First-principles data

Calculations on the (010) surface of TiWGa6 [C2/m] (9.5 Å film) with DFT-r2SCAN yield an electronic density of states near the Fermi level (within about 0.2 eV) of 0.540 states/eV per atom.
With DFT-r2SCAN, we obtain for C54 titanium disilicide(100) surface (7.2 Å thick) (remark: doubtful: it includes the strain energy of another functional's geometry) a γ_surf of 2.15 J m⁻².
With DFT-PBEsol, we obtain for the (11-20) surface of InAlSe3 [R3c] (6.6 Å film) a calculated energy band gap of 0.74 eV.
With DFT-PBEsol, we obtain for ordered Na0.75Li0.25NbO3 [R3, rhombohedral] an enthalpy of formation of -2.61 eV atom⁻¹.
With HSEsol, we obtain for a sheet of PbSnI2Br2 a calculated energy band gap of 2.69 eV.
With PET-OMat-S+D3(BJ) (machine-learned potential), we obtain for a 2D sheet of AsGaSe2Te [Cm, monoclinic] (1L nanosheet) an energy of cleavage of 0.41 J m⁻².
Calculations on the (110) surface of InPb4Te5 [I4/mmm] (12.8 Å film) with DFT-PBE yield a work function of 4.20 eV.
With DFT-HSE06, we obtain for YScN2(110) surface [P4/mmm, tetragonal] (4.7 Å thick) a calculated smallest valence-to-conduction band gap at the same k-point of 1.465 eV.
With PBEsol+D3(BJ), we obtain for the (10-10) surface of 4H-SiC [P63mc] (10.7 Å film, hydrogen-capped) an electron affinity χ of 2.33 eV.
Calculations on a sheet of Sb4S3Se3 [Pmn21] (1 layer) with DFT (LDA) (remark: doubtful) yield an IP of 5.62 eV.
With DFT-PBE, we obtain for the (11-20) surface of Nb2CO [P-6m2] (4.5 Å film) an electronic density of states near the Fermi level (within about 0.2 eV) of 0.872 states/eV per atom.
Calculations on Pd5Pt3GeSi7 [Pm] with PET-MAD-S 1.6 (machine-learned potential) yield an enthalpy of formation of -0.57 eV atom⁻¹.
Calculations on the (11-20) facet of LiAlS2 (lithium aluminum disulfide) [R3m, rhombohedral] (7.6 Å thick) with PBE+D4 (remark: doubtful: it includes the strain energy of another functional's geometry) yield a γ_surf of 0.47 J m⁻².
With DFT (LDA), we obtain for Ga3P2As(010) surface [Imm2, orthorhombic] (17.5 Å thick) an electron affinity χ of 4.37 eV.
Calculations on TiMoP2 [Imm2] with SevenNet-l3i5 (machine-learned potential) yield a bulk modulus of 165 GPa.
With DFT-PBE, we obtain for cubic Ag2O [Pn-3m] a cell volume per atom of 18.6 Å³ per atom. In the lab, it shows a volume of 17.50 Å³/atom (diffraction).
With PET-OMat-S (machine-learned potential), we obtain for ordered Mg3P1.5As0.5 [R-3m, rhombohedral] a cell volume per atom of 22.4 Å³ per atom.
With DFT-PBE, we obtain for VPtSi(110) surface [F-43m, cubic] (4.1 Å thick) a γ_surf of 1.72 J m⁻².
Calculations on Al2Ga2P3As [Amm2] with MS2 yield a cell volume per atom of 20.9 Å³ per atom.
Calculations on CoNiSi4(101) surface [P4/mmm, tetragonal] (12.3 Å thick) with MACE-MPA-0 (machine-learned potential) yield a γ_surf of 1.34 J m⁻².
With revPBE, we obtain for ordered Sn0.5Si0.5S2 [I-4, tetragonal] a cell volume per atom of 28.4 Å³ per atom.
With DFT-PBE, we obtain for RhGe [Pnma] (remark: doubtful: it includes the strain energy of another functional's geometry) an enthalpy of formation of -0.47 eV atom⁻¹. In the lab, it shows a formation enthalpy of -110 kJ/mol, or -0.59 eV per atom (by direct synthesis calorimetry).
Calculations on hcp metallic silver(11-20) surface (7.3 Å thick) with DFT-PBE yield a mean nearest-neighbour (NN) spacing of 2.836 angstrom, a height difference between the highest and lowest nuclei in the film of 5.648 angstrom and a smallest interatomic separation of 2.824 angstrom.
Calculations on the neutral silicon vacancy (V_Si) (site 1 of 2) in ordered Ge0.5Si2.5N4 [I-4, tetragonal] (supercell of 28 atoms) with DFT-PBE yield a net magnetic moment of the simulation cell (spin only) of 4 μ_B.
With r2SCAN+D3(BJ), we obtain for ordered SnS0.5SeTe0.5 [Pm, monoclinic] an average spacing between neighboring layers of 6.348 angstrom.
With DFT-PBEsol, we obtain for the (100) surface of HfZrTi2N4 [I4/mmm] (8.8 Å film) a work function of 2.38 eV.
Calculations on Zn2CdS3 [Cmc21] with HSE06@PBE yield a calculated smallest valence-to-conduction band gap at the same k-point of 2.842 eV.
With DFT-PBEsol, we obtain for Co3Ni2(001) surface [C2/m, monoclinic] (3.9 Å thick) an electronic density of states near the Fermi level (within about 0.2 eV) of 1.532 states/eV per atom, a spin polarization near the Fermi level of -80.36 % and a largest on-site spin moment of 1.834 μ_B.
With DFT-PBE, we obtain for neutral gallium on the aluminum site (Ga_Al) (site 1 of 2) in InGaAlN3 [P3m1, trigonal] (36-atom supercell, referenced to the pure elements) a ΔEf of 1.73 eV.
With PBE0@PBE, we obtain for a sheet of Ge2AsP an electron affinity χ of 3.33 eV.
Calculations on Zr3CN2 [P-3m1, trigonal] with DFT-PBEsol yield an electronic density of states near the Fermi level (within about 0.2 eV) of 0.298 states/eV per atom.
With LAK, we obtain for GaAl5Sb5As [Pmm2, orthorhombic] (remark: doubtful: it includes the strain energy of another functional's geometry) an enthalpy of formation of -0.28 eV atom⁻¹.